formula	symmetry	system	method	remark	result	experimental value
Ga1 H4 Li1 O4	P2/m, No. 10	-	PBE+D3	-	E$_{f}$ -1.39 eV atom⁻¹	-
Cu1 Li1 Nb1 Zr1	Pmm2, No. 25	-	RPBE	-	density of states within about 0.2 eV of the Fermi energy 0.819 states/eV per atom	-
B2 Co1 Mn1	Pmn2$_{1}$, No. 31	-	WC	doubtful: it includes the strain energy of another functional's geometry	E$_{f}$ -0.44 eV atom⁻¹	-
Co1 Fe1 Pd1 Rh1	Pmmm, No. 47	in the FeCoPdNi lattice	vdW-DF-cx	-	net magnetization 1.21 μB/atom	-
M'-yttrium tantalate	-	-	DFT-LDA	doubtful: it includes the strain energy of another functional's geometry	energy per atom referenced to the P$\bar{4}$m2 structure -190.7 meV/atom	-
Ca2PbZrO6	Fm-3m	-	r2SCAN meta-GGA	-	calculated density 5.507 g/cm^3; mean nearest-neighbour distance 2.231 Å; a-axis lattice constant 8.303 Å; mean distance d$_{avg}$ of the 12 nearest atoms from the Ca site 2.936 Å	-
S3 Sr2 Zn1	Pnma, No. 62	-	AM05	-	theoretical E$_{g}$ 2.43 eV	-
B4N3P	Pmm2	-	PBE+D3(BJ)	-	a-axis lattice constant 2.671 Å; cell parameter along the b axis 6.612 Å; c 4.727 Å; calculated density 2.312 g/cm^3; mean nearest-neighbour distance 1.513 Å	-
Ca2 Hg1 I2 Mg1 N2	Cmm2, No. 35	-	HSE06@PBE	-	theoretical E$_{g}$ 1.91 eV	-
O10 S3 V2	C2/c, No. 15	-	r2SCAN meta-GGA	-	net magnetization 0.27 μB/atom	-
nickel chromite (NiCr$_{2}$O$_{4}$)	Fd$\bar{3}$m, No. 227	biaxially strained by +4.5% in the (001) plane, cell otherwise fixed	r2SCAN meta-GGA	-	net magnetization 0.57 μB/atom	unstrained NiCr2O4 (spinel, Fd-3m): saturation moment per atom 0.043 μB
α-quartz SiO2	P3121	+3% biaxial strain in the (11-20) plane	PET-OMat-S (machine-learned potential)	-	atomic volume 14.1 A^3/atom	unstrained SiO2 (P3221): volume 12.57 Å³/atom (diffraction)